Compound, Symmetry, Case, Method, Remark, Result, measured
Ni2AgSn4, R-3m, "Cu substituting for Ni, 1 in 8", PBEsol, -, substitutional energy 0.7 eV, -
HfZr2Se3S3, "Cm, no. 8", -, r2SCAN-L, -, calculated Eg 0.8 eV, -
ZrMo3S5Te3, P3m1, "neutral Te-on-S antisite (site 2 of 5), 36-atom cell", LDA, doubtful, net spin magnetization integrated over the cell 0.006 μB, -
intermetallic YFePd6, "P4/mmm, no. 123", -, PBEsol, -, DOS within ~0.4 eV of EF 0.743 states/eV per atom; electron spin polarization in an energy window around EF -13.22 %; max. atomic spin moment ms 3.368 μB, -
Ba2Cu2SSe2, C2/m, "Ni substituting for Cu, 1 in 8", PET-OMat-S (machine-learned potential), -, substitutional energy 0.6 eV, -
intermetallic IrPd5, "P-6m2, no. 187", -, r2SCAN, -, DOS within ~0.4 eV of EF 1.680 states/eV per atom, -
Cd4Hg3Te7, R3m, "Mg substituting for Cd (site 3 of 4), 1 in 12", r2SCAN, -, substitutional energy -1.0 eV, -
GaAl6Sb7, R3m, "neutral Ga-on-Sb antisite (site 2 of 7), 42-atom cell, from the pure elements", HSE06, doubtful: it includes the strain energy of another functional's geometry, E_form 2.6 eV, -
barium ruthenate, "Imma, no. 74", -, MS-PBEl, doubtful, net magnetic moment μ 0.4 μ_B/atom, "BaRuO3 (3C cubic perovskite, Pm-3m): saturation moment per atom 0.16 μB"
intermetallic WPt3(10-10) surface, "P6_3/mmc, no. 194", film thickness 9.5 Å, r2SCAN+D3(BJ)+SOC, -, surface energy σ 2.4 J/m², -
strontium calcium titanium oxide (SrCaTi2O6), "Pmc2_1, no. 26", "Br substituting for O (site 4 of 4), 1 of 24 replaced", r2SCAN, -, calculated largest eigenvalue gap in the neighborhood of the Fermi level 2.622 eV; calculated gap between the highest occupied and lowest unoccupied levels 0.000 eV, -
Ni2AgCuIn8, P422, "(110) surface, 9.3 Å film", BEEF-vdW, -, work function 4.6 eV, -
Hf2ZrS2Se4, "C2/m, no. 12", "2D sheet, 1L", vdW-DF3-opt2, doubtful: it includes the strain energy of another functional's geometry, ΔHf -1.4 eV atom⁻¹, -
intermetallic PuAl3, "Pm-3m, no. 221", "neutral Al self-interstitial, 32-atom supercell", PBEsol, -, DOS within ~0.4 eV of EF 1.222 states/eV per atom; net spin magnetization integrated over the cell 0.000 μB; max. atomic spin moment ms 4.861 μB, -
CrMo2CN2, "P-6m2, no. 187", -, HSE06, -, calculated Eg 0.0 eV, -
Mg5VO6, C2/m, "F substituting for O (site 2 of 2), 1 in 18", r2SCAN+D3(BJ), doubtful: it includes the strain energy of another functional's geometry, substitutional energy 2.8 eV, -
Al3BP2As2, "Pmm2, no. 25", "neutral vacant B site, 72-atom supercell, referenced to the pure elements", LDA, doubtful: it includes the strain energy of another functional's geometry, E_form 1.2 eV, -
InGa2AlS6, C2/c, "neutral In-on-Al antisite, 40-atom cell", HSE06, -, calculated largest eigenvalue gap in the neighborhood of the Fermi level 2.324 eV; calculated gap between the highest occupied and lowest unoccupied levels 2.324 eV, -
Ga2S2Te, "I4_1md, no. 109", "P substituting for S, 1 of 12 replaced", vdW-DF-cx, doubtful, net spin magnetization integrated over the cell 0.245 μB; max. atomic spin moment ms 0.078 μB, -
francium rubidium bromide (FrRb2Br3), "P-3m1, no. 164", "(10-10) surface, film thickness 8.6 Å", HSE06, -, electron affinity 1.7 eV, -
intermetallic RuCo2Al(110) surface, "Fm-3m, no. 225", film thickness 8.2 Å, PBEsol, -, work function 5.0 eV, -
TaO, Pm-3m, "(110) surface, 12.8 Å film", HSE06, -, calculated Eg 0.0 eV, -
chalcopyrite lithium aluminum telluride, -, "Zn substituting for Al, 1 of 10 replaced", HSE06, doubtful: it includes the strain energy of another functional's geometry, substitutional energy 1.6 eV, -
WC-type molybdenum monocarbide, -, -, SOGGA, -, DOS within ~0.4 eV of EF 0.227 states/eV per atom, -